Calculated properties

We ran PBEsol on sodium bismuth sulfide (space group I4₁/amd) and found that its unit-cell parameter a is 5.621 angstrom, its c-axis lattice parameter is 11.61 angstrom, its density is 5.360 g/cm^3, its mean nearest-neighbor separation is 2.799 angstrom, its shortest bond length from Bi to its first coordination sphere is 2.795 angstrom and its longest Bi bond length in the first coordination shell is 2.813 angstrom. We ran PET-OMat-S (machine-learned potential) on Pd₂CoFe (space group Cmmm) and found that its enthalpy of formation is 0.0 eV/atom. When LuYLa₂O₆ (space group P3m1) is calculated with revTPSS (remark: doubtful), the hole effective mass (harmonic mean over directions) is 3.711 mₑ. When MnFeNi6 (space group P4/mmm) (+3.6% uniaxial strain along [001]) is calculated with PBE, the mean atomic volume is 11 Å3/atom. We ran LDA on ordered Al₀.₇₅In₀.₂₅N (space group I4/mmm) (ε_[001] = +2.4%, uniaxial) and found that its electron effective mass is 0.34 mₑ. When PbCdCs₂I₆ (space group Fm-3m) is calculated with PET-MAD-S 1.6 (machine-learned potential) (remark: without LO-TO splitting), the highest optical phonon frequency at Γ is 131 1/cm. We ran PBEsol on Zn₂MgSeTe₂ (space group Imm2) (under biaxial strain of -1.6% in the (001) plane) and found that its unit-cell parameter a is 4.185 angstrom, its unit-cell parameter b is 4.218 angstrom, its c-axis lattice parameter is 18.47 angstrom, its density is 4.984 g/cm^3, its mean nearest-neighbor separation is 2.562 angstrom and its shortest bond length from Te to its first coordination sphere is 2.607 angstrom. We ran GW (G₀W₀@PBE) on rhombohedral GeSe (space group R3m) (+2% biaxial strain in the (0001) plane) (remark: doubtful: the gap is so narrow that the bands may be crossed or inverted) and found that its calculated minimum vertical band gap is 0.131 eV. Experiment gives unstrained GeSe (Pnma) a smallest direct gap of 1.15 eV (single crystal, room-temperature absorption).